Calculated properties

InAlB2P4 in P3m1, -1.5% (0001) biaxial strain; DFT-r2SCAN; near-Fermi-level density of states (DOS, window half-width ≈ 0.2 eV) 0.106 states/eV per atom; strain-induced change in total energy 5.424 meV atom⁻¹; average in-plane normal stress (+ tensile, − compressive) -3.263 GPa
C4H10Se in P21, pressure: 1 GPa; rVV10; lowest optical-branch frequency at the BZ center (negative for an imaginary mode) 40.65 cm^-1
iron monosulfide (FeS) in P63/mmc; LDA+SOC; theoretical band gap Eg 0.00 eV [measured: FeS (phase not stated): band gap = 0.1 eV]
BT2 (BaTi2O5) in C2/m; PET-OMat-S (machine-learned potential); atomic volume 13.2 Å³ per atom [measured: volume = 12.68 Å³/atom (diffraction)]
RbYS2 in R-3m, +1.2% shear strain between [11-20] and [0001]; DFT-r2SCAN; strain-induced change in total energy 0.344 meV atom⁻¹; shearing stress (τ) 0.335 GPa
Sc2TaC2 in C2/c; DFT-r2SCAN; a-axis length 5.585 angstrom; b lattice parameter 9.775 angstrom; lattice constant c 5.601 angstrom; calculated density 6.727 g/cc; avg. NN distance rNN 2.179 angstrom; lattice parameter β (conventional cell) 107.8 degrees
V5WFe4 in P4/mmm; rVV10 (remark: doubtful); near-Fermi-level density of states (DOS, window half-width ≈ 0.2 eV) 1.166 states/eV per atom; spin polarization near the Fermi level 46.51 %
titanium monosulphide (TiS) in P-6m2, pressure: 16 GPa; PET-OMAD-S (machine-learned potential); atomic volume 13.0 Å³ per atom [measured: TiS (R-3m) at ambient pressure: volume = 14.86 Å³/atom (diffraction)]
Ag2CdZn3Ga2S8 in P1, -1.5% uniaxial strain along [010]; DFT-PBEsol; mh* (harmonic average over directions) 0.434 m0; strain-induced change in total energy 1.102 meV atom⁻¹; σ (uniaxial, tension positive) -1.030 GPa
MoVTe4 in P-3m1, +2% (0001) biaxial strain; DFT (LDA); near-Fermi-level density of states (DOS, window half-width ≈ 0.4 eV) 0.417 states/eV per atom; spin polarization near the Fermi level -10.11 %; largest local magnetic moment (spin contribution) 0.631 μ_B
Rb2MoWCl12 in R-3m, +1.5% (0001) biaxial strain; DFT-PBEsol; atomic volume 28.0 Å³ per atom
MnCoAl2 in P4/mmm; rVV10; total magnetic moment per atom 0.38 μB per atom
CaAl2S4 in I422, -0.8% uniaxial strain along [100]; DFT-PBEsol; static dielectric constant ε0 12.2
LiF2H in R-3m, (11-20) biaxial strain, ε∥ = +4.5%, ε⊥ = 0; DFT (LDA); theoretical minimum direct band gap 7.760 eV
CsAlS2 in C2/c, under uniaxial strain of -0.75% in the [010] direction; DFT-HSE06; distance from cesium to the furthest atom in its first coordination sphere 3.788 angstrom; average Poisson strain 0.183 %
Se in R-3m, at 8 GPa; rVV10; theoretical band gap Eg 0.00 eV [measured: Se (hexagonal, P3121) at ambient pressure: band gap = 1.74 eV (300 K, direct)]
MgIn2SiSn2 in Ibam; SOGGA11; near-Fermi-level density of states (DOS, window half-width ≈ 0.4 eV) 0.390 states/eV per atom
Mg3TeSe2 in Immm; WC; atomic volume 22.6 Å³ per atom
cubic antiperovskite Sr3SiO in Pm-3m; MACE-MPA-0 (machine-learned potential); atomic volume 25.7 Å³ per atom [measured: Sr3SiO (Pnma): volume = 25.54 Å³/atom (diffraction)]
BaCa3Pd6Cu2 in R3m; DFT-HSE06; ΔHf -0.66 eV per atom
MnFe4Pt3Ni4 in Pmmm; rMS-RPBEl; near-Fermi-level density of states (DOS, window half-width ≈ 0.4 eV) 0.696 states/eV per atom; spin polarization near the Fermi level -47.89 %; largest local magnetic moment (spin contribution) 3.757 μ_B
Ga5AlP4Sb2 in P3m1; DFT-HSE06; theoretical band gap Eg 0.16 eV
IrInF6 in R-3m; DFT-HSE06; theoretical minimum direct band gap 3.959 eV
SiO2 in P6322, -1.6% uniaxial strain along [11-20]; SevenNet-l3i5 (machine-learned potential) (remark: doubtful: this method may have relaxed the cell to another structure than the given one); strain-induced change in total energy 0.439 meV atom⁻¹; σ (uniaxial, tension positive) -0.611 GPa
Fe3Al in Fm-3m, -0.75% uniaxial strain along [110]; PET-OMat-S (machine-learned potential); strain-induced change in total energy 0.091 meV atom⁻¹; σ (uniaxial, tension positive) -0.388 GPa
Sr2MnReO6 in Fm-3m, pressure: 4 GPa; BEEF-vdW (remark: doubtful); atomic volume 12.3 Å³ per atom
Co4CuSe8 in F-43m, under uniaxial strain of +2.4% in the [001] direction; WC; near-Fermi-level density of states (DOS, window half-width ≈ 0.4 eV) 0.588 states/eV per atom
MnFe5GeGa in Amm2, under uniaxial strain of +0.5% in the [010] direction; DFT-HSE06 (remark: doubtful); atomic volume 13.6 Å³ per atom
ordered Ge0.75Si0.25C in P-6m2, under uniaxial strain of +2% in the [11-20] direction; DFT (LDA); theoretical minimum direct band gap 1.253 eV
BaCu4As2 in R-3m, +0.8% (0001) biaxial strain; DFT-r2SCAN; strain component in the direction normal to (0001) -0.477 %
SrTaH7 in P21/m, pressure: 6 GPa; DFT-PBEsol; mh* (harmonic average over directions) 0.516 m0
AuCu3 in P4/nmm; PET-MAD-S 1.6 (machine-learned potential); K0 133 GPa [measured: AuCu3 (phase not stated): bulk modulus = 151.8 GPa (300 K, cubic, from single-crystal elastic constants)]